Hg2MgS3 (space group Pmn2_1, #31)
functional: LDA
directionally averaged hole effective mass (harmonic mean): 0.396 m0

InS (space group P-6m2, #187), (0001) in-plane biaxial strain of +1.5%
functional: LDA
remark: without LO-TO splitting
highest optical phonon frequency at Γ: 290 1/cm
experimental value: unstrained InS (Pnnm): highest zone-centre phonon 317.6 cm⁻¹ (single crystal, 300 K, Raman scattering)

Fe2Mn (space group P-3m1, #164), (10-10) in-plane biaxial strain of -0.75%
functional: MEAM (force field)
elastic strain energy: 1.315 meV/atom
mean in-plane stress (negative in compression): -2.371 GPa

FeB4 (space group Pnnm)
functional: r²SCAN
electronic density of states near the Fermi level (within about 0.4 eV): 0.337 states/eV per atom